{"compound": "orthorhombic YSeCl", "space_group": "Pmmn", "method": "DFT (r2SCAN)", "electronic part of the relative permittivity at the r²SCAN level": 4.48}
{"compound": "rhombohedral LaAlO3", "space_group": "R-3c", "system": "temperature: 300, grain: 20", "measured": "thermal conductivity = 11.5 W/(m K) (295 K, dc heated bar)", "method": "Boltzmann equation in r2SCAN", "average κ_L at 300 K (BTE, r2SCAN) [W m⁻¹ K⁻¹]": 10.14, "smallest eigenvalue of the κ_L tensor at 300 K (r2SCAN-BTE) [W m⁻¹ K⁻¹]": 9.47, "max-to-min anisotropy ratio of the phonon thermal conductivity at 300 K from r²SCAN BTE calculations": 1.21, "r2SCAN BTE mode-averaged phonon linewidth normalized by frequency at 300 K [%]": 2.1, "off-diagonal fraction κ_OD/κ_L at 300 K (BTE, r2SCAN) [%]": 7, "r2SCAN lattice thermal conductivity at 300 K for a grain size of 20 nm [W m⁻¹ K⁻¹]": 6.8}
{"compound": "Li2CdSiS4", "space_group": "Pmn21", "measured": "band gap = 3.76 eV", "method": "an optimally tuned hybrid with spin-orbit coupling", "calculated bandgap [eV]": 4.8}
{"compound": "cubic Nd3AlN", "space_group": "Pm-3m", "method": "PBEsol, quasi-harmonic to first order", "orientationally averaged linear TEC α at T = 300 K (GGA-PBEsol) [×10⁻⁶ K⁻¹]": 7.0, "PBEsol mean coefficient of linear thermal expansion (CLTE) between 300 and 1000 K [×10⁻⁶ K⁻¹]": 7.6, "GGA-PBEsol mean Grüneisen coefficient at 300 K": 1.07, "isochoric thermal pressure coefficient at 300 K calculated with the PBEsol functional [MPa/K]": 1.72}
{"compound": "rhombohedral Li2AlReO6", "space_group": "R3", "method": "hybrid DFT (HSE06)", "calculated bandgap [eV]": 3.5}
{"compound": "CaPtGe", "space_group": "P213", "method": "DFT (PBEsol)", "phonon-limited resistivity along the most conductive direction at 300 K [μΩ-cm]": 39.44, "ρ_max/ρ_min over crystal directions": 1.00, "resistivity due to phonon scattering at 77 K, calculated with Ziman's formula [μΩ-cm]": 8.14, "phonon-limited (1/ρ)(dρ/dT) at T = 300 K [% per K]": 0.35, "Drude scattering time τ at 300 K [fs]": 15.8, "plasma frequency (PBEsol) [eV]": 2.80}
{"compound": "hexagonal MgPo", "space_group": "P63mc", "method": "hybrid DFT (HSE06)", "magnetization M [μB/atom]": 0.0}
{"compound": "ScNiAs", "space_group": "F-43m", "method": "Slack's formula on r2SCAN+rVV10's elastic constants", "phonon thermal conductivity at T = 300 K (Slack model) [W m⁻¹ K⁻¹]": 33.9}
{"compound": "Rb2PdS2", "space_group": "Immm", "method": "r2SCAN+rVV10", "electron effective mass [m₀]": 0.95}
{"compound": "rhombohedral CaGeO3", "space_group": "R-3c", "method": "DFT (r2SCAN)", "optical dielectric constant": 4.05, "lowest optical phonon frequency at Γ [cm⁻¹]": 60, "highest Γ-point phonon frequency including LO–TO splitting [cm⁻¹]": 819, "mean polar phonon frequency [cm⁻¹]": 186}
{"compound": "SrCaN", "space_group": "R3m", "system": "pair: Ca Sr", "method": "a learned potential", "MLIP-predicted minimum pair-swap energy ΔE_swap [eV]": -0.11, "ML-potential energy of the most stable other small-cell ordering relative to this one [meV per atom]": -14}
{"compound": "hexagonal ordered Ge0.5Si0.5As", "space_group": "P63/mmc", "method": "r2SCAN+rVV10", "average volume per atom [A^3/atom]": 24}
{"compound": "cubic Cs2TlAlH6", "space_group": "Fm-3m", "method": "hybrid DFT (HSE06)", "magnetization M [μB/atom]": 0.0}
{"compound": "anatase HfO2", "system": "temperature: 300", "measured": "HfO2 (phase not stated): thermal conductivity = 1.1 W/(m K) (298 K)", "method": "Boltzmann equation in PBEsol", "isotropic average of κ_ph at T = 300 K from the Peierls-Boltzmann equation at the PBEsol level [W m⁻¹ K⁻¹]": 13.99}
{"compound": "orthorhombic La3FeN4", "space_group": "Pmmm", "method": "DFT (r2SCAN)", "magnetization M [μB/atom]": 0.0}
{"compound": "monoclinic La6Ge2I7", "space_group": "C2/m", "method": "r2SCAN+rVV10", "magnetization M [μB/atom]": 0.0}